DFT results

Ti2AlC MAX phase, constrained to the Ti2GaC lattice
functional: DFT (LDA)
near-Fermi-level density of states (DOS, window half-width ≈ 0.2 eV): 0.325 states/eV per atom

CaNi2Si2 (I4/mmm)
functional: AM05
near-Fermi-level density of states (DOS, window half-width ≈ 0.2 eV): 0.572 states/eV per atom

Rh (Fm-3m), P = 5 GPa
functional: WC
near-Fermi-level density of states (DOS, window half-width ≈ 0.2 eV): 1.233 states/eV per atom
average electron speed at the Fermi level: 6.348 10⁵ m/s

rock-salt HfN (Fm-3m), +1% strain applied along the [001] axis
functional: optB86b-vdW
near-Fermi-level density of states (DOS, window half-width ≈ 0.2 eV): 0.308 states/eV per atom
average electron speed at the Fermi level: 10.70 10⁵ m/s
Drude ħω_p (rms average over x, y and z): 9.175 eV
Drude plasma frequency for light polarized in the basal plane: 9.223 eV
Drude plasma energy ħω_p along the c axis: 9.077 eV
ρ_0λ averaged over transport directions: 6.569 10⁻¹⁶ Ω m²
lab value: HfN (Fm-3m): plasma energy 8.09 eV (film, 295 K, Drude-Lorentz fit to published optical spectra), plasma energy 8.01 eV (film, 295 K, Drude-Lorentz fit to published optical spectra)

TaBe2 (Fd-3m)
functional: AM05
near-Fermi-level density of states (DOS, window half-width ≈ 0.2 eV): 0.648 states/eV per atom

TaNbCN (P3m1)
functional: DFT (LDA)
near-Fermi-level density of states (DOS, window half-width ≈ 0.2 eV): 0.593 states/eV per atom
average electron speed at the Fermi level: 3.443 10⁵ m/s

HfAu2Zn (Fm-3m)
functional: DFT (LDA)
near-Fermi-level density of states (DOS, window half-width ≈ 0.2 eV): 0.394 states/eV per atom

Pt (Fm-3m)
functional: DFT-PBE
near-Fermi-level density of states (DOS, window half-width ≈ 0.2 eV): 1.781 states/eV per atom
average electron speed at the Fermi level: 4.293 10⁵ m/s
Drude ħω_p (rms average over x, y and z): 8.909 eV
ρ_0λ averaged over transport directions: 3.454 10⁻¹⁶ Ω m²
lab value: plasma energy 5.1 eV

Zn2Pb (Fm-3m)
functional: DFT-PBEsol
near-Fermi-level density of states (DOS, window half-width ≈ 0.2 eV): 0.293 states/eV per atom
average electron speed at the Fermi level: 10.52 10⁵ m/s
second-order elastic constant C11: 37.48 GPa
second-order elastic constant C12: 48.00 GPa
second-order elastic constant C44: -4.59 GPa

TiWAlC (P6_3mc)
functional: DFT-PBEsol
near-Fermi-level density of states (DOS, window half-width ≈ 0.2 eV): 0.417 states/eV per atom
Voigt–Reuss–Hill shear modulus: 134.3 GPa
isotropic Young's modulus in the Voigt–Reuss–Hill (VRH) scheme: 325.2 GPa
second-order elastic constant C11: 357.5 GPa
second-order elastic constant C12: 90.24 GPa
second-order elastic constant C13: 115.1 GPa

hcp Mg, +1.5% (0001) biaxial strain
functional: DFT (LDA)
near-Fermi-level density of states (DOS, window half-width ≈ 0.2 eV): 0.439 states/eV per atom
average electron speed at the Fermi level: 9.379 10⁵ m/s
Drude ħω_p (rms average over x, y and z): 7.871 eV
Drude plasma frequency for light polarized in the basal plane: 7.746 eV
Drude plasma energy ħω_p along the c axis: 8.114 eV
ρ_0λ averaged over transport directions: 9.306 10⁻¹⁶ Ω m²

bcc Mo
functional: DFT-r2SCAN
near-Fermi-level density of states (DOS, window half-width ≈ 0.2 eV): 0.562 states/eV per atom
average electron speed at the Fermi level: 8.408 10⁵ m/s
Drude ħω_p (rms average over x, y and z): 8.653 eV
ρ_0λ averaged over transport directions: 6.265 10⁻¹⁶ Ω m²
lab value: plasma energy 7.5 eV; Mo (Im-3m): product of resistivity and mean free path 7.7 10⁻¹⁶ Ω m² (film, 295 K, by Fuchs' model, Fuchs-Sondheimer fit of resistivity against thickness)

CaAuAs (F-43m)
functional: DFT-PBEsol
near-Fermi-level density of states (DOS, window half-width ≈ 0.2 eV): 0.058 states/eV per atom
Voigt–Reuss–Hill shear modulus: 19.34 GPa
isotropic Young's modulus in the Voigt–Reuss–Hill (VRH) scheme: 53.11 GPa
second-order elastic constant C11: 96.96 GPa
second-order elastic constant C12: 56.33 GPa
second-order elastic constant C44: 18.71 GPa

chalcopyrite CuTlTe2
functional: DFT-PBEsol
near-Fermi-level density of states (DOS, window half-width ≈ 0.2 eV): 0.122 states/eV per atom
Voigt–Reuss–Hill shear modulus: 16.99 GPa
isotropic Young's modulus in the Voigt–Reuss–Hill (VRH) scheme: 45.35 GPa
second-order elastic constant C11: 59.41 GPa
second-order elastic constant C12: 39.46 GPa
second-order elastic constant C13: 38.47 GPa

CaGe2 (R-3m), constrained to the CaSi2 lattice
functional: AM05
near-Fermi-level density of states (DOS, window half-width ≈ 0.2 eV): 0.221 states/eV per atom
average electron speed at the Fermi level: 4.515 10⁵ m/s

rock-salt NbC (Fm-3m), +2.4% uniaxial strain along [110], other dimensions held
functional: DFT-PBEsol
near-Fermi-level density of states (DOS, window half-width ≈ 0.2 eV): 0.374 states/eV per atom
average electron speed at the Fermi level: 7.923 10⁵ m/s
Drude ħω_p (rms average over x, y and z): 7.459 eV
ρ_0λ averaged over transport directions: 7.161 10⁻¹⁶ Ω m²
total energy per atom referenced to zero strain: 11.44 meV per atom
applied uniaxial stress (σ > 0 for tension): 13.39 GPa